{"formula": "Co2SO4F2", "sg": "C2/c", "xc": "PBE+U", "formation enthalpy [eV per atom]": -1.84}
{"formula": "WSSe", "sg": "P3m1", "measured": "WSSe (P3m1): optical gap 1.9 eV (film, 1 layer, 0 K, photoluminescence)", "xc": "HSE06@PBE", "computed E_g [eV]": 0.89}
{"formula": "SnGe7Si4", "sg": "Cm", "xc": "MACE-MPA-0 (machine-learned potential)", "B_0 [GPa]": 73}
{"formula": "CdZn3O4", "sg": "Pm", "case": "-1.5% biaxial strain in the (001) plane", "xc": "DFT (PBE)", "a-axis lattice constant [angstrom]": 5.370, "unit cell dimension b [angstrom]": 3.305, "lattice parameter c [angstrom]": 5.989, "theoretical density [g cm⁻³]": 5.820, "mean NN distance [angstrom]": 2.013, "min. Cd–1NN distance [angstrom]": 2.180}
{"formula": "B2 TiPd", "sg": "Pm-3m", "xc": "r2SCAN meta-GGA", "remark": "doubtful: the cell is unstable against strain in DFT", "second-order elastic constant C11 [GPa]": 161.7, "second-order elastic constant C12 [GPa]": 171.7, "second-order elastic constant C44 [GPa]": 44.16}
{"formula": "selenium", "sg": "P3_121", "case": "-1.5% (0001) biaxial strain", "measured": "unstrained Se (P3121): volume 27.26 Å³/atom (diffraction)", "xc": "DFT-LDA", "atomic volume [A^3/atom]": 22.3}
{"formula": "BiRbCs2F6", "sg": "Fm-3m", "case": "+0.8% (001) biaxial strain", "xc": "r2SCAN meta-GGA", "E_strain [meV per atom]": 0.360, "average in-plane stress (σ_xx + σ_yy)/2 (tensile > 0) [GPa]": 0.602}
{"formula": "In3ScO6", "sg": "R3", "case": "+0.8% (0001) biaxial strain", "xc": "DFT (PBE)", "E_strain [meV per atom]": 1.464, "average in-plane stress (σ_xx + σ_yy)/2 (tensile > 0) [GPa]": 2.396}
{"formula": "AlInAsSb", "sg": "Pm", "xc": "LAK", "remark": "doubtful: it includes the strain energy of another functional's geometry", "formation enthalpy [eV per atom]": -0.33}
{"formula": "Al5Cu", "sg": "R-3c", "case": "cell parameters taken from MoAl5", "xc": "DFT (PBEsol)", "mean NN distance [angstrom]": 2.720, "Cu-site bond length averaged over the 12 nearest neighbours [angstrom]": 2.776}
{"formula": "MgPbSeTe", "sg": "P3m1", "xc": "DFT-LDA", "electron effective mass m* [m₀]": 0.38}
{"formula": "TiRuTe", "sg": "F-43m", "xc": "r2SCAN meta-GGA", "hole eff. mass (directional harmonic avg.) [m₀]": 0.564, "VRH shear modulus G [GPa]": 59.48, "polycrystalline Young's modulus (Hill) [GPa]": 158.6, "second-order elastic constant C11 [GPa]": 240.1, "second-order elastic constant C12 [GPa]": 117.1}
{"formula": "θ-TaN", "sg": "P-6m2", "measured": "TaN (ε, P-62m): Young's modulus 575.65 GPa (293 K)", "xc": "DFT (PBEsol)", "average DOS within approximately ±0.2 eV of the Fermi level [states/eV per atom]": 0.036, "VRH shear modulus G [GPa]": 256.0, "polycrystalline Young's modulus (Hill) [GPa]": 622.4, "second-order elastic constant C11 [GPa]": 673.5, "second-order elastic constant C12 [GPa]": 219.2, "second-order elastic constant C13 [GPa]": 162.2}
{"formula": "SnNiS2", "sg": "P-3m1", "xc": "DFT (PBEsol)", "atomic volume [A^3/atom]": 17.2}
{"formula": "GaAl2PAs2", "sg": "I-4m2", "xc": "r2SCAN meta-GGA", "lowest zone-center optical phonon frequency (negative if imaginary) [1/cm]": 93.86}
{"formula": "SnPtCdLi", "sg": "F-43m", "xc": "DFT (PBEsol)", "remark": "without LO-TO splitting", "highest-frequency Γ mode without LO–TO splitting [1/cm]": 301}
{"formula": "Ti4MgO8", "sg": "R-3m", "case": "+0.8% (0001) biaxial strain", "xc": "r2SCAN meta-GGA", "perpendicular strain ε_⊥ along the (0001) normal [%]": -0.572}
{"formula": "ordered Sn0.25Ge0.5Si0.25", "sg": "Cm", "case": "ordered Cm structure with 62% unlike-atom pairs", "xc": "DFT (PBE)", "computed E_g [eV]": 0.00}
{"formula": "ZrTaC2", "sg": "Pmm2", "case": "-1% biaxial strain in the (010) plane", "xc": "DFT (PBE)", "average DOS within approximately ±0.2 eV of the Fermi level [states/eV per atom]": 0.649, "mean magnitude of the group velocity on the Fermi surface [10⁵ m/s]": 3.238, "E_strain [meV per atom]": 4.452, "average in-plane stress (σ_xx + σ_yy)/2 (tensile > 0) [GPa]": -5.673}
{"formula": "GeBiInS4", "case": "freestanding sheet", "xc": "DFT (PBE)", "hole eff. mass (directional harmonic avg.) [m₀]": 0.762}
{"formula": "CuAl", "sg": "R-3m", "case": "-1.2% uniaxial deformation along [0001]", "xc": "DFT (PBEsol)", "remark": "without LO-TO splitting", "highest-frequency Γ mode without LO–TO splitting [1/cm]": 318}
{"formula": "Ru2TaTi", "sg": "P4/mmm", "case": "-1% uniaxial deformation along [001]", "xc": "PET-OMat-S (machine-learned potential)", "atomic volume [A^3/atom]": 15.2}
{"formula": "TaScCl8", "sg": "P2", "case": "-1% (001) biaxial strain", "xc": "HSE06 hybrid DFT", "remark": "doubtful: it includes the strain energy of another functional's geometry", "E_strain [meV per atom]": 3.623}
{"formula": "SnGe2Te3", "sg": "P-3m1", "case": "+2% biaxial strain in the (0001) plane", "xc": "DFT (PBE)", "atomic volume [A^3/atom]": 29.7}